First-principles data

tetragonal LaPd$_{2}$Pb in P4/mmm, No. 123
functional: DFT (PBEsol)
energy of formation: -0.55 eV per atom

trigonal CaPb$_{2}$Bi$_{2}$ in P-3m1, No. 164
functional: DFT-LDA
energy of formation: -0.25 eV per atom

rhombohedral VNbCS in R3m, No. 160
functional: PW91
remark: doubtful: it includes the strain energy of another functional's geometry
energy of formation: -0.79 eV per atom

tetragonal VZrTiN$_{3}$ in I4mm, No. 107
functional: DFT (PBEsol)
energy of formation: -1.62 eV per atom

tetragonal titanium disulfide in I4$_{1}$/amd, No. 141
functional: DFT-LDA
remark: doubtful: it includes the strain energy of another functional's geometry
energy of formation: -1.28 eV per atom
measured: TiS2 (P-3m1): formation enthalpy -407 kJ/mol (powder, thermochemical tables of Kubaschewski et al.)

B4 magnesium selenide
functional: DFT (PBEsol)
energy of formation: -1.22 eV per atom
measured: MgSe (rocksalt, Fm-3m): formation enthalpy -272.3 kJ/mol, or -1.411 eV/atom (298 K)

rhombohedral AlNbC$_{2}$ in R-3m, No. 166
functional: PET-OMat-S (machine-learned potential)
energy of formation: -0.04 eV per atom

trigonal Ti$_{2}$NbCN$_{2}$ in P3m1, No. 156
functional: DFT (PBEsol)
remark: doubtful
energy of formation: -1.43 eV per atom

trigonal AgIn$_{3}$ in P-3m1, No. 164
functional: AM05
energy of formation: 0.05 eV per atom

rhombohedral MoGeC$_{2}$ in R3m, No. 160
functional: DFT (PBEsol)
energy of formation: 0.60 eV per atom

trigonal BeZnSeTe in P3m1, No. 156
functional: PET-MAD-S 1.6 (machine-learned potential)
energy of formation: -0.69 eV per atom

ScGaAl2N4 in R3m
functional: PET-MAD-S 1.6 (machine-learned potential)
energy of formation: -1.30 eV per atom

trigonal TiTaCN in P3m1, No. 156
functional: DFT (r2SCAN)
energy of formation: -1.18 eV per atom

hexagonal LiZnGe in P6$_{3}$mc, No. 186
functional: DFT-LDA
energy of formation: -0.18 eV per atom

cubic Sn$_{7}$Ge in P-43m, No. 215
functional: DFT (PBEsol)
energy of formation: 0.02 eV per atom

trigonal Hf$_{3}$CN$_{2}$ in P-3m1, No. 164
functional: DFT (PBEsol)
energy of formation: -1.68 eV per atom

ZnSe in Fm-3m
functional: r²SCAN+rVV10
remark: doubtful: it includes the strain energy of another functional's geometry
energy of formation: -0.54 eV per atom
measured: ZnSe (F-43m): formation enthalpy -163 kJ/mol

MoZr3N4 in P-6m2
functional: DFT (PBEsol)
energy of formation: -1.43 eV per atom

In2NP in P3m1
functional: DFT (PBEsol)
energy of formation: 0.06 eV per atom

RuGe2 in I4/mmm
functional: DFT (PBE)
remark: doubtful: it includes the strain energy of another functional's geometry
energy of formation: 0.05 eV per atom

hexagonal Ru$_{3}$Ir in P-6m2, No. 187
functional: DFT (PBEsol)
energy of formation: -0.03 eV per atom

cubic nickel diarsenide
functional: WC
remark: doubtful: it includes the strain energy of another functional's geometry
energy of formation: -0.22 eV per atom

cubic Li$_{8}$SeS$_{3}$ in Pm-3m, No. 221
functional: PET-OMAD-S (machine-learned potential)
energy of formation: -1.33 eV per atom

cubic WRu$_{2}$In in Fm-3m, No. 225
functional: DFT (PBE)
energy of formation: 0.16 eV per atom

tetragonal MoSiC$_{2}$ in P-4m2, No. 115
functional: rSCAN
remark: doubtful: it includes the strain energy of another functional's geometry
energy of formation: 0.37 eV per atom

Ge3C in P-4m2
functional: revPBE
energy of formation: 0.58 eV per atom

trigonal LiMg$_{2}$Ag$_{3}$ in P-3m1, No. 164
functional: DFT (PBEsol)
energy of formation: -0.23 eV per atom

hexagonal Ga$_{2}$CS in P6$_{3}$/mmc, No. 194
functional: DFT-LDA
remark: doubtful: it includes the strain energy of another functional's geometry
energy of formation: 0.24 eV per atom

cubic rubidium zinc fluoride
functional: DFT (PBEsol)
energy of formation: -2.55 eV per atom

nitratine (sodium nitrate)
functional: MACE-MPA-0 (machine-learned potential)
energy of formation: -1.12 eV per atom
measured: formation enthalpy -466.7 kJ/mol (soda niter, 298.15 K)

cubic La$_{4}$Sb$_{3}$P in Pm-3m, No. 221
functional: DFT (PBEsol)
energy of formation: -1.27 eV per atom

Ta3NbC4 in P4/mmm
functional: DFT (r2SCAN)
energy of formation: -0.73 eV per atom